Simulation summary

compound & symmetry & system & functional & remark & result & experiment \\
\hline
tetragonal BiOBr & #129 & neutral oxygen self-interstitial, 24-atom simulation cell, with respect to the elemental phases & rSCAN & doubtful: it includes the strain energy of another functional's geometry & formation energy E$_f$ 0.86 eV & - \\
TaWSe4 & P-6m2 & neutral Se vacancy (next to 3 Ta), 24-atom cell & DFT (LDA) & doubtful & DOS near E$_F$ (about ±0.4 eV) 0.335 states/eV per atom & - \\
Sn$_2$SSe & - & two-dimensional (2D) nanosheet & hybrid DFT (HSE06) & - & ionization potential 4.58 eV & - \\
CaSn$_3$SeS$_3$ & #123 & - & DFT (r2SCAN) & - & cell volume per atom 25.0 Å3/atom & - \\
SnGeSi & #156 & (11$\bar{2}$0) surface plane, film thickness: 8.3 Å, termination: H & optB86b-vdW & - & ionization potential 4.62 eV & - \\
Na$_2$Te & #225 & neutral tellurium self-interstitial, supercell size: 24 atoms, chemical potential limit: Te-rich & DFT (PBE) & - & formation energy E$_f$ 1.39 eV & - \\
CoNiGe$_2$ & #31 & (0 1 0) surface plane, d$_{slab}$ = 10.7 Å & DFT (PBE) & - & specific surface energy 2.08 J m-2 & - \\
zinc-blende AlP & F-43m & - & PET-OMat-S (machine-learned potential) & - & cell volume per atom 20.9 Å3/atom & - \\
HfTa$_3$ & #65 & (0 1 0) surface plane, d$_{slab}$ = 11.8 Å & PET-MAD-S 1.6 (machine-learned potential) & - & specific surface energy 2.16 J m-2 & - \\
WGeSi & I4mm & Sb substituting for Ge, 20% Sb & DFT (LDA) & - & DOS near E$_F$ (about ±0.4 eV) 0.226 states/eV per atom & - \\
TlPb & #166 & thallium-site gallium, dopant: Ga, 6.25% & optB88-vdW & - & DOS near E$_F$ (about ±0.4 eV) 0.433 states/eV per atom & - \\
MgV$_2$O$_6$ & #12 & neutral vanadium vacancy, 27-atom simulation cell, with respect to the elemental phases & DFT (PBEsol) & doubtful & formation energy E$_f$ 10.96 eV & - \\
W$_3$Mo$_4$ & #12 & (1 1 0) surface plane, d$_{slab}$ = 4.3 Å & DFT (r2SCAN) & - & calculated band gap 0.00 eV & - \\
6R-TaS$_2$ & - & two-dimensional (2D) nanosheet, 2 ML & PBE+D3(BJ) & doubtful & E$_{vac}$ − E$_F$ 5.90 eV & TaS2 (P63/mmc): work function = 5.6 eV \\
B3C6PN2 & P1 & - & PET-OMAD-S (machine-learned potential) & - & G$_{VRH}$ 331.3 GPa; VRH Young's modulus 740.5 GPa; Γ-point frequency of the computational cell's topmost phonon branch 1165 1/cm; energy of mixing ΔE$_{mix}$ (reference states: BC$_2$N and BC$_2$P, both in space group Pmm2) 109.5 meV atom⁻¹ & - \\
InGaSbAs & #156 & (11$\bar{2}$0) surface plane, d$_{slab}$ = 4.2 Å & DFT (LDA) & - & average nearest-neighbor distance 2.485 Å; vertical distance between the film's topmost and bottommost nuclei 3.130 Å; minimum nearest-neighbour distance 2.381 Å & - \\
Hf$_2$GeSiO$_8$ & #82 & - & HSE06@PBE & - & calculated largest E$_g$ near the Fermi energy 6.423 eV; calculated E$_{gap}$ (HOMO-LUMO) 6.423 eV & - \\
SnGe2SiO8 & Pmmm & - & DFT (PBE) & - & bulk modulus B$_0$ 209 GPa & - \\
Si4Ge3C & P-43m & Mg substituting for Si, 1 in 16 & AM05 & - & DOS near E$_F$ (about ±0.4 eV) 0.198 states/eV per atom & - \\
MoTaS$_3$Se & #156 & selenium-site arsenic, site fraction 1/4 & optB88-vdW & doubtful & DOS near E$_F$ (about ±0.4 eV) 0.502 states/eV per atom & - \\
hexagonal FeSe & #194 & (11$\bar{2}$0) surface plane, d$_{slab}$ = 7.7 Å & DFT (LDA) & - & DOS near E$_F$ (about ±0.4 eV) 1.794 states/eV per atom; degree of spin polarisation around E$_F$ -27.60 %; largest on-site spin moment 2.506 Bohr magnetons & - \\
TiAg & #129 & (1 0 0) surface plane, d$_{slab}$ = 8.5 Å & DFT (r2SCAN) & - & E$_{vac}$ − E$_F$ 3.56 eV & - \\
rhombohedral BiFeO$_3$ & #161 & neutral bismuth vacancy, 30-atom simulation cell, with respect to the elemental phases & DFT (PBE) & - & formation energy E$_f$ 3.59 eV & - \\
BiSc$_3$Se$_2$Te$_4$ & - & two-dimensional (2D) nanosheet & PBE+SOC & doubtful & ionization potential 5.53 eV & - \\